First-principles data

MnFePtNi (P4mm)
functional: rSCAN
remark: not the ground state; doubtful: it includes the strain energy of another functional's geometry
E_f: -0.23 eV/atom

Al5N2PAs2 (R3m), R3m order with 30% unlike pairs
functional: SCAN+rVV10
remark: doubtful: it includes the strain energy of another functional's geometry
E_f: -0.65 eV/atom

K2SiS3 (potassium metathiosilicate) (C2/m)
functional: HSE
E_f: -1.22 eV/atom

In2Al2As3Sb (Fmm2)
functional: PBEsol+D3
remark: doubtful: it includes the strain energy of another functional's geometry
E_f: -0.23 eV/atom

Fe3Pt2Ni5 (P4/mmm)
functional: DFT-LDA
E_f: -0.02 eV/atom

Y2Cu2O5 (P42/m)
functional: optB88-vdW
remark: doubtful: it includes the strain energy of another functional's geometry
E_f: -2.57 eV/atom
experiment: Y2Cu2O5 (Pna21): formation enthalpy = -2210 kJ/mol, or -2.545 eV/atom (powder, 298.15 K)

Na2Li2CaBi2 (R-3m)
functional: optB88-vdW
E_f: -0.65 eV/atom

SnHg2Be3Se6 (C2)
functional: GGA-PBEsol
E_f: -0.29 eV/atom

CdZnSiO4 (P2/m)
functional: DFT-LDA
remark: doubtful: it includes the strain energy of another functional's geometry
E_f: -2.08 eV/atom

Ti2NbTe4 (C2/m)
functional: RPA@PBEsol
remark: doubtful: it includes the strain energy of another functional's geometry
E_f: -0.68 eV/atom

Sc3S4 (C2/m)
functional: r²SCAN
E_f: -2.23 eV/atom

1T-Sc2CCl2
functional: r2SCAN+D3(BJ)
E_f: -1.88 eV/atom

TlGaAl3O8 (Cm)
functional: DFT-LDA
remark: doubtful: it includes the strain energy of another functional's geometry
E_f: -2.52 eV/atom

Bi6O8S (R-3)
functional: GGA-PBEsol
E_f: -1.11 eV/atom

AuAlTiSe4 (I-4)
functional: optB88-vdW
E_f: -0.70 eV/atom

Ce2ZnNiN (P4/mmm)
functional: rMS-RPBEl
E_f: -0.32 eV/atom